Computed values

Mn2CoAgSb2 (R3m); PBEsol; magnetic moment per atom 1.34 Bohr magnetons per atom
rhombohedral ferric fluoride, +3.38% shear strain between [11-20] and [1-100]; PBE; magnetic moment per atom 0.00 Bohr magnetons per atom
tellurium (Te) (P4/mmm); r2SCAN+D3(BJ); theoretical electronic band gap 0.00 eV; vs observed: Te (P3121): band gap 0.33 eV
GaAl$_{3}$As$_{3}$Sb (Ima2); PET-OMat-S (machine-learned potential); K$_{0}$ 59 GPa
Ru$_{2}$CoNiSi$_{8}$ (Cm), -3% uniaxial strain along [001]; r2SCAN; theoretical electronic band gap 0.00 eV
Ba$_{2}$MnAlO$_{5}$ (Imma); PBE+U; maximum site-projected spin moment 4.030 μ_B
SiGe (Pmm2); SevenNet-0 (machine-learned potential); Hill shear modulus 33.02 GPa; E$_{VRH}$ 85.79 GPa
PbSnO2 (P4mm); rev-vdW-DF2; Hill shear modulus 19.93 GPa; E$_{VRH}$ 50.58 GPa; elastic stiffness coefficient c$_{11}$ 82.73 GPa; elastic stiffness coefficient c$_{12}$ 75.39 GPa; elastic stiffness coefficient c$_{13}$ 17.07 GPa
brookite titanium(IV) oxide, -3% uniaxial strain along [010]; PBE; cell volume per atom 10.9 Å^3/atom; vs observed: unstrained TiO2 (Pbca): volume 10.72 Å³/atom (diffraction)
CuAu-ordered InGaP$_{2}$ (P$\bar{4}$m2); PET-OMAD-S+D3(BJ) (machine-learned potential) (remark: without LO-TO splitting); highest Γ-point phonon frequency 345 1/cm; vs observed: InGaP2 (alloy, F-43m): highest zone-centre phonon 372 cm⁻¹ (infrared transmission)
rock-salt SrS (Fm-3m), +3% uniaxial strain along [001], other dimensions held; PBEsol (remark: without LO-TO splitting); highest Γ-point phonon frequency 185 1/cm; vs observed: unstrained SrS (NaCl type, Fm-3m): zone-centre TO phonon 194 cm⁻¹
α-germanium(II) telluride (R3m); PW91 (remark: without LO-TO splitting); highest Γ-point phonon frequency 135 1/cm; vs observed: highest zone-centre phonon 122 cm⁻¹ (rhombohedral, A1 mode, Raman)
Pb4SSeTe2 (P2/m); optB88-vdW; formation energy from the elements -0.56 eV atom⁻¹
HfTi$_{2}$VS$_{8}$ (Pmmm), +1% biaxial strain in the (100) plane; SevenNet-0 (machine-learned potential); strain energy E$_{s}$ 1.429 meV/atom; mean in-plane stress σ$_{∥}$ (positive = tensile) 1.129 GPa
MoCrO$_{5}$S (Pm), -1.5% biaxial strain in the (001) plane, other dimensions held; PBE+D3(BJ) (remark: without LO-TO splitting); highest Γ-point phonon frequency 1007 1/cm
HfSiO4 (Cmmm), -3% biaxial strain in the (001) plane, other dimensions held; PBE; strain energy E$_{s}$ 35.76 meV/atom; mean in-plane stress σ$_{∥}$ (positive = tensile) -19.34 GPa